Calculated properties

HSE06+D3 gives As substituting for S (site 2 of 3) in Si2S3Se (Cm) (1 in 24) a cell parameter a of 11.65 angstrom, a unit cell dimension b of 5.620 angstrom, a unit cell dimension c of 5.608 angstrom, an average of the 2 shortest interatomic distances from the doping site of 2.346 angstrom and a change in cell volume per atom of 0.159 %.
r2SCAN gives C14 TaCo2 (P63/mmc) a cell parameter a of 4.785 angstrom and a unit cell dimension c of 7.765 angstrom. When it is measured, a = 4.797, c = 7.827 Å (α, MgZn2 type, X-ray diffraction).
PBEsol gives a film, in (100) orientation, of Mo2Y2Ge2C (thickness ≈ 9 Å, indices referred to the ordered cell) a cell parameter a of 3.790 angstrom, a unit cell dimension b of 7.111 angstrom, an average nearest-neighbor distance of 2.269 angstrom and a thickness d from the bottommost to the topmost atom of 8.005 angstrom.
r2SCAN predicts that GeSiCSn (Cm) has a cell parameter a of 18.71 angstrom, a unit cell dimension b of 3.757 angstrom and a unit cell dimension c of 6.474 angstrom.
r2SCAN predicts that the point defect Sb_As (site 4 of 4) in GaIn4PAs4 (Cm) (12.5% Sb substitution) has a cell parameter a of 14.10 angstrom, a unit cell dimension b of 4.257 angstrom, a unit cell dimension c of 10.45 angstrom, an average of the 4 shortest interatomic distances from the doping site of 2.738 angstrom and a change in cell volume per atom of 2.220 %.
PBEsol gives NpSb (Fm-3m) a cell parameter a of 6.118 angstrom, a theoretical density of 10.41 g cm⁻³, an average nearest-neighbor distance of 3.059 angstrom and a minimum interatomic distance of 3.059 angstrom. When NpSb (Fm-3m) is measured, a = 6.248 Å (rocksalt, arc-melted).
r2SCAN gives the point defect Pb_Ag (11-fold site) in Cu2Ag3La2 (C2/m) (substitution level 1/12) a cell parameter a of 10.36 angstrom, a unit cell dimension b of 4.182 angstrom, a unit cell dimension c of 7.086 angstrom, an average of the 11 shortest interatomic distances from the doping site of 3.182 angstrom and a change in cell volume per atom of 2.248 %.
r2SCAN predicts that Sn substituting for Al in AlBiS2 (C2/m) (1 in 8) has a cell parameter a of 6.172 angstrom, a unit cell dimension b of 3.536 angstrom, a unit cell dimension c of 8.509 angstrom, an average of the 6 shortest interatomic distances from the doping site of 2.539 angstrom and a change in cell volume per atom of 2.541 %.
r2SCAN gives the point defect Ca_Ba in tetragonal barium titanate (P4mm) (substitution level 1/8) a cell parameter a of 3.964 angstrom, a unit cell dimension c of 4.073 angstrom, an average of the 12 shortest interatomic distances from the doping site of 2.806 angstrom and a change in cell volume per atom of -1.157 %.
r2SCAN gives the point defect Mg_Sb in Cu2LiSbSe4 (I-42m) (substitution level 1/4) a cell parameter a of 5.688 angstrom, a unit cell dimension c of 11.47 angstrom, an average of the 4 shortest interatomic distances from the doping site of 2.548 angstrom and a change in cell volume per atom of -1.317 %.
r2SCAN predicts that CdZn5S4Se2 (Pm) has a cell parameter a of 6.810 angstrom, a unit cell dimension b of 3.924 angstrom and a unit cell dimension c of 9.655 angstrom.
r2SCAN gives the point defect F_O (site 3 of 9) in Sc2YLa3O9 (Cm) (substitution level 1/27) a cell parameter a of 13.08 angstrom, a unit cell dimension b of 3.893 angstrom, a unit cell dimension c of 9.572 angstrom, an average of the 7 shortest interatomic distances from the doping site of 2.613 angstrom and a change in cell volume per atom of 0.078 %.
r2SCAN predicts that the point defect K_Ba in Al7ZnBa2 (P-4m2) (substitution level 1/8) has a cell parameter a of 4.515 angstrom, a unit cell dimension c of 11.41 angstrom, an average of the 16 shortest interatomic distances from the doping site of 3.544 angstrom and a change in cell volume per atom of -0.463 %.
r2SCAN gives SnSi6C (Cm) a cell parameter a of 12.30 angstrom, a unit cell dimension b of 3.710 angstrom, a unit cell dimension c of 6.594 angstrom, a theoretical density of 3.350 g cm⁻³, an average nearest-neighbor distance of 2.168 angstrom and a lattice parameter β (conventional cell) of 99.66 degrees.
r2SCAN+rVV10 gives SnWS4 (Pmmn) a cell parameter a of 3.363 angstrom, a unit cell dimension b of 11.97 angstrom, a unit cell dimension c of 6.245 angstrom, a theoretical density of 5.690 g cm⁻³, an average nearest-neighbor distance of 2.445 angstrom and a mean spacing of neighbouring layers of 5.987 angstrom.
r2SCAN gives GaCuTi4N2 (P-6m2) a cell parameter a of 2.985 angstrom and a unit cell dimension c of 13.11 angstrom.
rev-vdW-DF2 predicts that HfLi2Br6 (P-31m) has a cell parameter a of 6.641 angstrom and a unit cell dimension c of 6.244 angstrom.
r2SCAN gives the point defect Pd_Au (site 1 of 3) in Au5Ni3 (Cmmm) (substitution level 1/20) a cell parameter a of 7.340 angstrom, a unit cell dimension b of 8.152 angstrom, a unit cell dimension c of 3.988 angstrom, an average of the 12 shortest interatomic distances from the doping site of 2.778 angstrom and a change in cell volume per atom of -0.550 %.
r2SCAN gives the point defect Zn_Ge (7-fold site) in Al6PtY2Ge4 (R-3m) (substitution level 1/16) a cell parameter a of 4.179 angstrom, a unit cell dimension c of 51.33 angstrom, an average of the 7 shortest interatomic distances from the doping site of 2.685 angstrom and a change in cell volume per atom of -0.102 %.
r2SCAN predicts that SnSi3CGe3 (Pm) has a cell parameter a of 7.700 angstrom, a unit cell dimension b of 3.809 angstrom and a unit cell dimension c of 11.42 angstrom.
r2SCAN predicts that V substituting for Cu in 3R β-CuCNS (R3m) (12.5% V) has a cell parameter a of 3.792 angstrom, a unit cell dimension c of 16.53 angstrom, an average distance from the dopant site to its nearest neighbor of 1.968 angstrom and a change in cell volume per atom of 1.192 %.
r2SCAN predicts that the point defect Bi_Mo (site 2 of 2) in Mo2Zn3O9 (P21/m) (substitution level 1/4) has a cell parameter a of 7.746 angstrom, a unit cell dimension b of 7.117 angstrom, a unit cell dimension c of 8.313 angstrom, an average of the 4 shortest interatomic distances from the doping site of 2.004 angstrom and a change in cell volume per atom of -0.440 %.
r2SCAN gives Au substituting for Cr in rock-salt CrN (Fm-3m) (1 in 16) (remark: not the ground state) a cell parameter a of 4.218 angstrom, an average of the 6 shortest interatomic distances from the doping site of 2.235 angstrom and a change in cell volume per atom of 2.604 %.
r2SCAN gives a two-dimensional (2D) nanosheet of TiZrI4 a cell parameter a of 3.764 angstrom, a unit cell dimension b of 6.822 angstrom and a thickness d from the bottommost to the topmost atom of 4.234 angstrom.
r2SCAN predicts that KGeF2Cl (P21/m) has a cell parameter a of 5.568 angstrom, a unit cell dimension b of 5.945 angstrom and a unit cell dimension c of 7.029 angstrom.
HSE06 predicts that Ca3TeO6 (P21/c) has a cell parameter a of 5.568 angstrom, a unit cell dimension b of 5.804 angstrom and a unit cell dimension c of 9.755 angstrom.
r2SCAN predicts that Sr substituting for Ba in BaZnGa (P63/mmc) (1 in 8) has a cell parameter a of 4.391 angstrom, a unit cell dimension c of 10.18 angstrom, an average of the 12 shortest interatomic distances from the doping site of 3.554 angstrom and a change in cell volume per atom of -1.288 %.
HSE06 gives AuAgFr2Cl6 (I4/mmm) a cell parameter a of 7.549 angstrom, a unit cell dimension c of 11.55 angstrom, a theoretical density of 4.863 g cm⁻³, an average nearest-neighbor distance of 2.627 angstrom and a minimum interatomic distance of 2.304 angstrom.
r2SCAN+D3(BJ) gives VTaSnS6 (Cm) a cell parameter a of 18.47 angstrom, a unit cell dimension b of 3.478 angstrom, a unit cell dimension c of 5.784 angstrom, a theoretical density of 4.854 g cm⁻³, an average nearest-neighbor distance of 2.429 angstrom and a lattice parameter β (conventional cell) of 91.31 degrees.
r2SCAN predicts that Au2Sr3 (R-3) has a cell parameter a of 9.661 angstrom and a unit cell dimension c of 18.52 angstrom. Experimentally, it has a = 9.604, c = 18.36 Å (diffraction).
r2SCAN gives the point defect Cu_Pd in Pd2PtHf (P4/mmm) (6.25% Cu substitution) a cell parameter a of 3.956 angstrom, a unit cell dimension c of 4.047 angstrom, an average of the 12 shortest interatomic distances from the doping site of 2.800 angstrom and a change in cell volume per atom of -0.248 %.
r2SCAN predicts that Cr2TaNbC4 (R-3m) has a cell parameter a of 3.116 angstrom, a unit cell dimension c of 29.09 angstrom, a theoretical density of 8.672 g cm⁻³, an average nearest-neighbor distance of 2.151 angstrom and a minimum interatomic distance of 2.126 angstrom.